Simulation summary

1. Ag2PdO2 in No. 71: DFT (r2SCAN) calculated smallest valence-to-conduction band gap at the same k-point 1.104 eV
2. orthorhombic germanium(II) sulfide, free-standing 2D crystal, 3 layers: DFT (PBEsol) VBM depth below vacuum 4.9 eV [lab value: GeS (orthorhombic (GeS-type, Pnma)): ionisation energy 5.7 eV (photoemission)]
3. gamma-GaSe in R3m, sheet, 1 layer: rev-vdW-DF2 reciprocal of the direction-averaged inverse hole effective mass 2.825 m_0
4. tetragonal silicon(IV) sulfide in No. 122, (1 1 0) surface plane, 5.7 Å film: PBE0@PBE VBM depth below vacuum 7.8 eV
5. ordered Hf0.8Zr0.2C in No. 71: DFT (PBEsol) average volume per atom 12 Å³ per atom
6. copper indium ditelluride (CuInTe2) in No. 156: DFT (PBE) ΔHf -0.2 eV per atom [lab value: CuInTe2 (I-42d): formation enthalpy -107.1 kJ/mol, or -0.2775 eV/atom]
7. KTlCl2 in No. 164, (10-10) surface plane, 7.5 Å film: DFT (PBEsol) conduction band minimum below the vacuum level 2.4 eV
8. Mg2Ge3O8 in No. 12, (1 0 0) surface plane, 14.6 Å film: PBE+D3(BJ) conduction band minimum below the vacuum level 2.3 eV
9. HfZrCN in No. 31: DFT (PBE) average volume per atom 12 Å³ per atom
10. C11b NbSi2 in I4/mmm, (001) surface, 16.3 Å film: PW91 surface energy γ 1.6 J m-2
11. Ni3CuSn2 in No. 187, (11-20) surface plane, 8.6 Å film: DFT (PBE) work function φ 4.4 eV
12. MgGeCS in No. 25, neutral S-on-Ge antisite, 32-atom cell, from the pure elements: PBE+D3(BJ) (remark: doubtful: it includes the strain energy of another functional's geometry) energy of formation 1.6 eV